First-principles data

hexagonal Co3N / DFT-r2SCAN / maximum magnetic moment on an individual atom: 1.35 μ_B / saturation magnetisation μ_0M_s: 0.00 T / absolute value of the spin polarization at EF: 0.0 % / ferromagnetic stabilization energy relative to the lowest competing magnetic order: -21 meV per magnetic atom
tetragonal SnAl4Ni15 (P4/mmm) / DFT-r2SCAN (remark: the magnetic order is undecided) / net spin moment: 0.2 Bohr magnetons per atom
LiCuFe2Te4 (I-42m) / DFT-HSE06 / Eg (HSE06): 1.19 eV
trigonal TlPF6Ar2 (P-3m1) / DFT-r2SCAN / net spin moment: 0.0 Bohr magnetons per atom
La2Cd2(CN2)5 (C2/m) / DFT-r2SCAN / average volume per atom: 14 Å³/atom
tetragonal Ba4NaAs3O (I4/mcm) / r2SCAN+rVV10 / net spin moment: 0.0 Bohr magnetons per atom
rhombohedral Co7Ti3B2 (R-3m) / DFT-PBE / maximum magnetic moment on an individual atom: 0.95 μ_B / saturation magnetisation μ_0M_s: 0.00 T / absolute value of the spin polarization at EF: 0.0 % / ferromagnetic stabilization energy relative to the lowest competing magnetic order: -19 meV per magnetic atom
PbCdF4 (I41/amd) / DFT-r2SCAN / E_form: -2.5 eV atom⁻¹
Gd2In (P63/mmc) / r2SCAN+rVV10 / net spin moment: 5.1 Bohr magnetons per atom
orthorhombic Hf2LaNaO6 (Imm2) / r2SCAN+rVV10 / calculated direct band gap: 4.70 eV
orthorhombic ordered BaSb0.5As0.5 (P212121) / DFT-r2SCAN / net spin moment: 0.0 Bohr magnetons per atom
ZrIrSn (P-62c) / DFT-r2SCAN / density: 11.59 g/cm^3 / decomposition energy (negative if stable): -163 meV/atom / E_coh: 6.19 eV atom⁻¹ / density of states at the Fermi level: 0.42 per eV per atom
Li2MgV3O8 (P4332) / DFT-r2SCAN / density: 3.76 g/cm^3 / decomposition energy (negative if stable): 58 meV/atom / E_coh: 5.59 eV atom⁻¹
orthorhombic AcSiO2N (Cmc21) / DFT-HSE06 / net spin moment: 0.0 Bohr magnetons per atom
LiBiO2 (Iba2) / r2SCAN+rVV10 / average volume per atom: 14 Å³/atom; vs measured: LiBiO2 (Ibam): volume = 14.51 Å³/atom (diffraction)
tetragonal CoLaSi3 (I4mm) / DFT-r2SCAN / bulk modulus: 120 GPa
trigonal Pb6P2S11 (P-3) / a learned potential, which relaxed it where DFT didn't / relaxed volume (MLIP only): 27.70 Å³/atom / E_form (relaxed and evaluated with an ML potential): -0.331 eV atom⁻¹ / energy above hull after MLIP-only relaxation: 144 meV/atom
tetragonal Cs2N3Br (P4/mbm) / r2SCAN+rVV10 / E_form: -0.9 eV atom⁻¹
rhombohedral MnSrN2 (R-3m) / DFT-r2SCAN / net spin moment: 0.0 Bohr magnetons per atom
NaNiF6 (R-3) / r2SCAN+U / maximum magnetic moment on an individual atom: 0.15 μ_B / saturation magnetisation μ_0M_s: 0.12 T / absolute value of the spin polarization at EF: 100 % / ferromagnetic stabilization energy relative to the lowest competing magnetic order: 21 meV per magnetic atom
cubic Na3AsS3 (Pm-3m) / DFT-HSE06 / calculated energy gap: 0.0 eV
orthorhombic BeNiSc (Cmcm) / DFT-r2SCAN / E_form: -0.4 eV atom⁻¹
monoclinic LuLiI4 (P2/c) / DFT-r2SCAN / net spin moment: 0.0 Bohr magnetons per atom
Be2Al2O5 (C2221) / DFT-HSE06 / calculated energy gap: 8.0 eV
Cs4Pb9 (I4mm) / DFT-r2SCAN / average volume per atom: 48 Å³/atom
K2SiAs2 (Ibam) / DFT-HSE06 / E_form: -0.5 eV atom⁻¹
barite-type KClO4 / diffusion Monte Carlo on cohesion (with LDA's fixed nodes) / E_coh (DMC): 2.85 eV atom⁻¹
Th2HfPt3Sn3 (Imm2) / DFT-HSE06 / calculated energy gap: 1.0 eV
tetragonal HfHO (P4/nmm) / DFT-r2SCAN / E_form: -1.8 eV atom⁻¹
cubic In2Na (Fd-3m) / DFT-r2SCAN / E_form: -0.2 eV atom⁻¹
hexagonal CrCl3 (P63/mcm) / DFT-HSE06 / calculated energy gap: 4.0 eV; vs measured: CrCl3 (monoclinic layered, C2/m): optical gap = 3.1 eV (optical transmission)
triclinic CdGe2P2 (P1) / DFT-r2SCAN / E_form: -0.1 eV atom⁻¹